Calculated properties

At the PBEsol level, HfTi2N3 (No. 164) shows a calculated band gap of 0.00 eV.
At the r2SCAN+D4 level, the (110) surface of BaThTe4 (C2/m) (5.7 Å film) shows a calculated smallest direct gap of 1.437 eV.
At the PBE level, ordered InP0.5Sb0.5 (11-20) (No. 160) (4.4 Å film) shows an electron affinity of 3.37 eV.
According to PBEsol, S-site Se (site 1 of 3) in NbWS3Te (No. 156) (1 in 12) (remark: doubtful) has a density of states within about 0.4 eV of the Fermi level of 0.499 states/eV per atom.
According to PBE, a neutral missing Ge atom (next to 3 Ge and 1 Sn) in Ge2Sn (No. 164) (24-atom cell) has a density of states within about 0.4 eV of the Fermi level of 0.314 states/eV per atom.
At the PBE+D3(BJ) level, Hf2TiS6 (No. 12) (remark: doubtful) shows a mean electron mass of 0.66 m_e.
At the rev-vdW-DF2 level, a sheet of rhombohedral GeSe (R3m) (1 layer) shows an energy of formation of -0.08 eV/atom.
At the PBE level, rutile titanium dioxide (100) (No. 136) (6.9 Å film) shows a calculated band gap of 2.13 eV. In the lab, bulk TiO2 (rutile, P42/mnm) shows a band gap of 3.0 eV.
At the PBEsol level, zincblende gallium nitride (110) (9.5 Å film) shows an electron affinity of 4.25 eV. Measurements on GaN (wurtzite, P63mc) find an electron affinity of 4.1 eV (298 K).
At the HSE06 level, a two-dimensional structure of SnSSe (No. 156) (1 layer) (remark: doubtful) shows an electron affinity of 5.19 eV.
According to PBE, Nb2GeS (010) (No. 44) (6.9 Å film) has a density of states within about 0.2 eV of the Fermi level of 0.469 states/eV per atom.
At the LDA level, BNbO4 (I41/amd) shows an energy of formation of -3.00 eV/atom.
According to PET-MAD-S 1.6 (machine-learned potential), IrMoO5 (010) (No. 38) (9.8 Å film) has a surface energy of 0.85 J/m2.
At the PBEsol level, KCu3S2 (100) (No. 12) (13.2 Å film) shows an ionization energy of 3.41 eV.
At the PBEsol level, HfCu (No. 221) shows a density of states within about 0.2 eV of the Fermi level of 1.431 states/eV per atom and a mean Fermi velocity of 2.642 10⁵ m/s.
At the PBE+D3 level, neutral P on the Ga site (site 2 of 4) in Ga4Al2N3P3 (No. 156) (36-atom cell, from the pure elements) (remark: doubtful: it includes the strain energy of another functional's geometry) shows a defect formation energy of 0.61 eV.
At the PBE level, Ta-site Pb in Ti2VTa2C5 (No. 166) (25% Pb) shows a density of states within about 0.4 eV of the Fermi level of 0.311 states/eV per atom.
At the r²SCAN level, neutral Si on the Ni site in CoNiSi4 (No. 123) (24-atom cell) shows a density of states within about 0.4 eV of the Fermi level of 0.219 states/eV per atom.
At the PBEsol level, CoCuAl2 (P4/mmm) shows a density of states within about 0.2 eV of the Fermi level of 0.444 states/eV per atom, a mean Fermi velocity of 4.796 10⁵ m/s, a spin polarisation near the Fermi level of 2.75 % and a largest spin moment on one atom of 0.349 μB.
According to PBEsol, Ti2NbAl3 (10-10) (No. 164) (15.6 Å film) has a work function of 4.09 eV.
At the PBE+D3(BJ) level, a neutral Mo interstitial in ordered MoS0.25Se1.75 (No. 6) (24-atom cell) shows a largest shift of a host atom of 0.994 Å.
At the PBEsol level, Cs2MgZnF6 (Fm-3m) shows a density of 5.319 g/cm³, a mean distance to the nearest neighbour of 2.256 Å, a lattice constant a of 8.370 Å, a mean distance from Mg to its 6 nearest neighbours of 2.076 Å and a mean distance from Zn to its 6 nearest neighbours of 2.108 Å.
At the PBE+D3(BJ) level, ordered In0.6Ga0.4As (010) (No. 8) (8.5 Å film) shows a calculated band gap of 0.92 eV.
According to PET-OMat-S (machine-learned potential), neutral Si on the Ge site (4-fold site) in ordered Ge1.5Si1.5N4 (No. 166) (28-atom cell, from the pure elements) has a defect formation energy of -1.82 eV.
At the PBE level, ordered NiGe0.5Si0.5 (No. 26) shows a lattice constant a of 3.452 Å, a lattice constant b of 5.729 Å, a lattice constant c of 5.250 Å, a density of 6.977 g/cm³, a mean distance to the nearest neighbour of 2.317 Å and a shortest distance between two atoms of 2.289 Å.
At the PBEsol level, a two-dimensional structure of InBiSb2Te6 (remark: doubtful) shows an electron affinity of 4.81 eV.
At the PBE level, LiAg3 (I4/mmm) shows a density of states within about 0.4 eV of the Fermi level of 0.286 states/eV per atom.
According to r²SCAN, a neutral missing Sc atom in YScInN3 (No. 107) (30-atom cell) (remark: doubtful: the moment doesn't fit the electron count, so bands are partly filled on this k-mesh) has a net spin moment of the cell of 2.554 μB and a largest spin moment on one atom of 0.232 μB.
At the PBE level, a neutral As vacancy (next to 4 Ga) in InGa2NAs2 (P3m1) (24-atom cell, from the pure elements) (remark: doubtful: it includes the strain energy of another functional's geometry) shows a defect formation energy of 2.07 eV.
At the PBE+D3(BJ) level, neutral H at an interstitial site in TaMo3S8 (No. 187) (36-atom cell) shows a density of states within about 0.4 eV of the Fermi level of 0.290 states/eV per atom.
According to PBEsol, ordered W0.5Mo0.5Si2 (100) (No. 12) (11.7 Å film) has a surface energy of 2.74 J/m2.
At the LDA level, a two-dimensional structure of delta-gallium selenide (No. 186) (3 layers) shows a calculated smallest direct gap of 1.086 eV. Measurements on GaSe (P63mc) find a band gap of 2.3 eV (film, 3 layers, 77 K, scanning tunnelling spectroscopy).